Within r2SCANh, iron(II) orthogermanate (Fe₂GeO₄) [Fd3̄m, no. 227] is found to have a local spin moment on Fe of 3.49 μB. Experimentally, it has an ordered moment of 4.05 μB (for Fe, 1.8 K, neutron powder diffraction).
Within r2SCAN+rVV10, siderite (ferrous carbonate) is found to have a local spin moment on Fe of 3.42 μB. Experiment gives it an ordered moment of 5 μB (calcite type, for Fe, neutron diffraction).
Within HSE06 hybrid DFT, ferrous iodide (FeI₂) [P3̄m1, no. 164] is found to have a local spin moment on Fe of 3.65 μB. When it is measured, the ordered moment is 3.7 μB (CdI2 type, for Fe).
Within revTPSS, Fe4O5 [Cmcm] is found to have a local spin moment on Fe of 3.53 μB and a local spin moment on O of 0.18 μB.
Within r2SCAN+D3, Fe₃Al₂Si₄ [Cmcm, no. 63] is found to have a local spin moment on Fe of 0.00 μB.
Within r2SCAN+D3, pyrite FeS2 [Pa-3] is found to have a local spin moment on Fe of 0.00 μB.
chromite (FeCr₂O₄) was studied in revTPSS, where its local spin moment on Fe equals 3.11 μB and its local spin moment on Cr equals 2.34 μB.
Within B3LYP, Fe₂BP₃O₁₂ [P6₃/m, no. 176] is found to have a local spin moment on Fe of 4.00 μB.
Within revPBE+D3, CuFeSe2 [P-42m] (remark: D3 may have made this false) is found to have a local spin moment on Fe of 2.66 μB.
Within rev-vdW-DF2, L12 FeNi₃ is found to have a local spin moment on Fe of 2.87 μB and a local spin moment on Ni of 0.67 μB. Experiment gives it an ordered moment of 2.97 μB (for Fe, neutron diffraction) and an ordered moment of 0.62 μB (Cu3Au type, for Ni, ordered state).
bcc Fe [Im-3m] was studied in OFR2, where its local spin moment on Fe equals 2.22 μB. Experimentally, Fe (Im-3m) has an ordered moment of 2.2 μB (for Fe, polarized neutron diffraction).
Fe2CoGa [F-43m] was studied in vdW-DF2, where its local spin moment on Fe equals 2.56 μB and its local spin moment on Co equals 1.17 μB.